First-principles data

- ordered Ge$_{0.1875}$Si$_{0.8125}$ in P1, gallium atom occupying a silicon lattice site (site 4 of 13), substituted fraction x = 1/26: r2SCAN unit-cell edge length a 3.870 angstrom, b 6.723 angstrom, lattice constant c 12.89 angstrom, average distance from the impurity site to the 4 nearest atoms 2.406 angstrom, volume change per atom 0.459 %
- SnSSe in I41md, (110) surface, 10.6 Å film: HSE06 computed smallest direct gap 1.326 eV
- Ca$_{4}$F$_{6}$BrCl in Pm: r2SCAN computed band gap E$_{g}$ 5.70 eV
- beta-Si$_{3}$N$_{4}$ in P6$_{3}$/m, oxygen atom occupying a nitrogen lattice site (site 2 of 2), substituted fraction x = 1/16: PBE+D3 (remark: doubtful: it includes the strain energy of another functional's geometry) substitution energy 1.08 eV
- GeSi3 in Pmc21, (010) surface, 20.1 Å film, hydrogen-capped: r2SCAN EA 3.69 eV
- rock-salt HfN in Fm-3m: r2SCAN electronic density of states near the Fermi level (within about 0.4 eV) 0.301 states/eV per atom
- InGaZnO$_{4}$ in R3m, mercury atom occupying a gallium lattice site, substituted fraction x = 1/4: PBEsol unit-cell edge length a 3.373 angstrom, lattice constant c 25.73 angstrom, average distance from the impurity site to the 5 nearest atoms 2.140 angstrom, volume change per atom 3.434 %
- Co, (0001) film, approximately 14 Å thick: LDA (VWN) computed band gap E$_{g}$ 0.00 eV
- ordered GaAs$_{0.8}$Sb$_{0.2}$ in Cm, (0 1 0) face, film 4.1 angstroms in thickness: r2SCAN EA 3.76 eV
- ScCu$_{2}$N$_{2}$Cl in P$\bar{6}$m2, (11$\bar{2}$0) face, film 4.8 angstroms in thickness: AM05 E$_{vac}$ − E$_{F}$ 4.50 eV
- Cd4Hg2SeSTe4 in C2: rSCAN (remark: doubtful: it includes the strain energy of another functional's geometry) ΔE$_{f}$ -0.46 eV atom⁻¹
- Nb$_{2}$TaMoS$_{4}$Se$_{4}$, sheet: r2SCAN (remark: doubtful: it includes the strain energy of another functional's geometry) ΔE$_{f}$ -1.03 eV atom⁻¹
- ordered In$_{0.25}$Al$_{0.75}$As in I4/mmm, (1 0 0) face, film 8.1 angstroms in thickness: PBEsol E$_{vac}$ − E$_{F}$ 4.73 eV
- Al2PAs in Cm: PBEsol0 computed largest eigenvalue gap in the neighborhood of the Fermi level 2.678 eV, computed energy gap between occupied and unoccupied states 2.678 eV
- W$_{2}$Ta$_{3}$ in Fmmm, neutral tungsten vacancy, cell size N$_{atoms}$ = 35: r2SCAN electronic density of states near the Fermi level (within about 0.4 eV) 0.914 states/eV per atom
- rock-salt NbC in Fm-3m, (001) surface, 13.3 Å film: PBE electronic density of states near the Fermi level (within about 0.2 eV) 0.328 states/eV per atom
- InGa$_{2}$AlO$_{6}$ in R3, neutral indium-on-aluminum antisite defect, 40-atom supercell, elemental reference states: PET-OMat-S (machine-learned potential) formation energy 4.13 eV
- ScSbTe$_{3}$, sheet: HSE06 (remark: doubtful) EA 3.27 eV
- Pb$_{3}$Se$_{2}$Te in Immm: r2SCAN unit-cell edge length a 4.448 angstrom, b 6.321 angstrom, lattice constant c 13.36 angstrom, density ρ 8.024 g/cc, mean nearest-neighbour distance 3.099 angstrom, min. internuclear distance 3.079 angstrom
- CuGaO$_{2}$ in R3m, sheet, 2-layer: LDA electronic density of states near the Fermi level (within about 0.2 eV) 0.364 states/eV per atom
- GeSb$_{2}$SeTe$_{3}$ in R3m, sheet, 1-layer: PBE (remark: doubtful: it includes the strain energy of another functional's geometry) ΔE$_{f}$ -0.18 eV atom⁻¹
- Ta$_{2}$NbN$_{3}$ in P$\bar{6}$2c, vanadium atom occupying a tantalum lattice site (6-fold site), V doping level: 8.33%: r2SCAN unit-cell edge length a 5.203 angstrom, lattice constant c 5.800 angstrom, average distance from the impurity site to the 6 nearest atoms 2.141 angstrom, volume change per atom -0.919 %
- Sc$_{2}$GaIn$_{3}$N$_{6}$ in C2/m: GW (G₀W₀@PBE) computed band gap E$_{g}$ 2.27 eV
- alpha-GeSe, sheet, 1-layer: LDA EA 3.71 eV; vs experiment: GeSe (Pnma): electron affinity 4.27 eV (ionisation energy less the band gap)